First-principles data

formula & space group & system & functional & remark & result & experiment \\
\hline
trigonal Ta$_{2}$TiC$_{3}$ & P$\bar{3}$m1, #164 & (10$\bar{1}$0) face, slab thickness = 10.8 Å & PET-MAD-S 1.6 (machine-learned potential) & - & surface energy σ 4.05 J/m² & - \\
rhombohedral LiGaS$_{2}$ (lithium thiogallate) & R3m, #160 & Pb-on-Li substitution (Pb$_\text{Li}$), substituted fraction x = 1/7 & MACE-MPA-0+D3(BJ) (machine-learned potential) & - & ΔE$_{sub}$ 2.43 eV & - \\
trigonal InGaNSb & P3m1, #156 & (11$\bar{2}$0) face, slab thickness = 7.7 Å & GGA-PBE & - & VBM depth below vacuum 4.40 eV & - \\
hexagonal TaWN$_{2}$ & P$\bar{6}$m2, #187 & - & r²SCAN & - & a 2.903 angstrom; lattice parameter c 5.770 angstrom; crystal density 15.49 g/cc; average nearest-neighbor distance 2.205 angstrom; shortest nearest-neighbor distance 2.200 angstrom & - \\
monoclinic ordered Ge$_{1.5}$Sn$_{0.5}$SiN$_{4}$ & Pm, #6 & - & GGA-PBEsol & - & volume 12.3 Å^3/atom & - \\
cubic ZrPtSi & F$\bar{4}$3m, #216 & (110) face, slab thickness = 6.4 Å & rev-vdW-DF2 & doubtful: it includes the strain energy of another functional's geometry & surface energy σ 2.24 J/m² & - \\
triclinic ordered NbAs$_{0.5}$P$_{0.5}$ & P1, #1 & Ti-on-Nb substitution (Ti$_\text{Nb}$) (site 2 of 4), substituted fraction x = 1/12 & DFT-LDA & doubtful: it includes the strain energy of another functional's geometry & ΔE$_{sub}$ -0.07 eV & - \\
orthorhombic indium monosulfide & - & - & HSE & - & calculated minimum direct band gap 2.351 eV & smallest direct gap 2.45 eV (single crystal, 290 K, electroreflectance) \\
orthorhombic Ir$_{2}$NbVO$_{8}$ & Pmmm, #47 & N-on-O substitution (N$_\text{O}$) (next to 1 Ir and 2 Nb), substituted fraction x = 1/16 & r²SCAN & doubtful: it includes the strain energy of another functional's geometry & ΔE$_{sub}$ 2.97 eV & - \\
Heusler MnCo$_{2}$Sb & - & (110) face, slab thickness = 6.3 Å & MACE-MPA-0 (machine-learned potential) & - & surface energy σ 1.10 J/m² & - \\
kesterite CZTS & - & Nb-on-Sn substitution (Nb$_\text{Sn}$), substituted fraction x = 1/4 & GGA-PBEsol & doubtful: the moment doesn't fit the electron count, so bands are partly filled on this k-mesh & net μ$_{spin}$ per cell 0.888 Bohr magnetons; maximum local spin moment 0.558 Bohr magnetons & - \\
Co4NiSi10 & P-1 & neutral Si interstitial, 30-atom cell & DFT-LDA & - & near-Fermi-level density of states (DOS, window half-width ≈ 0.4 eV) 0.229 states/eV per atom & - \\
Au2BrCl & I41md & - & r²SCAN & - & m$_{e}$* 0.38 m0 & - \\
orthorhombic Nb$_{2}$O$_{5}$ (niobium(V) oxide) & Cmcm, #63 & - & r²SCAN & doubtful: it includes the strain energy of another functional's geometry & ΔE$_{f}$ -2.89 eV/atom & Nb2O5 (phase not stated): formation enthalpy -1940 kJ/mol (298 K) \\
tungstenite (tungsten disulfide) & P6$_{3}$/mmc, #194 & sheet, 2L & rev-vdW-DF2 & - & average nearest-neighbor distance 2.416 angstrom; distance between the outermost atomic planes 9.372 angstrom; average interlayer spacing 6.218 angstrom & - \\
InGaZnO4 & Imma & neutral In-on-Ga antisite, 28-atom cell, from the pure elements & r²SCAN & - & energy of formation 0.88 eV & - \\